With r2SCAN, we obtain for ZnHf2In3 (P2/m) an average volume per atom of 20.4 Å³/atom. With HSE06, we obtain for chalcopyrite ZnGeAs2 (I-42d) (-3% uniaxial strain along [100], other dimensions held) a calculated minimum direct energy gap of 1.136 eV, a strain energy per atom of 7.142 meV/atom and a uniaxial stress (+ tensile, − compressive) of -3.391 GPa. In the lab, unstrained ZnGeAs2 (I-42d) shows a band gap of 1.15 eV. Calculations on Ti3Ir (No. 71) with HSEsol yield a density of states within about 0.2 eV of the Fermi energy of 0.723 states/eV per atom and an average Fermi velocity of 3.617 10⁵ m/s. Calculations on InGa3NP2As (No. 25) with r2SCAN yield an average volume per atom of 19.5 Å³/atom. Calculations on ScInAlN3 (No. 156) (+2% (0001) biaxial strain) with WC yield a calculated minimum direct energy gap of 2.166 eV. Calculations on BaLaZn2Si2 (No. 164) (-2% (0001) biaxial strain) with PBEsol yield a density of states within about 0.2 eV of the Fermi energy of 0.635 states/eV per atom, a strain energy per atom of 9.354 meV/atom and a ⟨σ∥⟩ (tension positive) of -3.262 GPa. Calculations on RuRhCdSn (No. 216) (fixed RuRhZnSn cell) with SOGGA11 yield a lowest Γ-point phonon frequency excluding acoustic modes (imaginary reported as negative) of 175.2 1/cm. Calculations on SrIn2O4 (Cmcm) with r2SCAN yield a D_calc of 6.738 g/cm^3, a mean NN distance of 2.192 Å, a cell length a of 3.283 Å, a b-axis length of 10.73 Å, a c of 10.67 Å and an average nearest-neighbor distance around In (CN = 6) of 2.220 Å. With SevenNet-0 (machine-learned potential), we obtain for Cu2AlBS4 (No. 82) (-0.8% (001) biaxial strain) a strain energy per atom of 0.739 meV/atom and a ⟨σ∥⟩ (tension positive) of -0.908 GPa. Calculations on CsRbAuAs (Ama2) with EV93 (remark: doubtful) yield a CBM effective mass of 0.52 m_0. Calculations on AgCuAl2O4 (No. 187) with MACE-MPA-0 (machine-learned potential) yield an average volume per atom of 10.9 Å³/atom. With TPSS, we obtain for W2IrCo (No. 139) a density of states within about 0.2 eV of the Fermi energy of 0.487 states/eV per atom and an average Fermi velocity of 6.476 10⁵ m/s. Calculations on Hg5SSeTe3 (No. 160) with SOGGA yield an average volume per atom of 31.2 Å³/atom. Calculations on Sc3PdN (No. 140) (fixed Sc3PdO cell) with r2SCAN yield a calculated band gap of 0.00 eV. With PBEsol, we obtain for Y2Ti2SiGe (No. 74) an enthalpy of formation of -0.74 eV/atom. With r2SCAN, we obtain for MgRhPtAu (No. 47) a lowest Γ-point phonon frequency excluding acoustic modes (imaginary reported as negative) of 81.83 1/cm.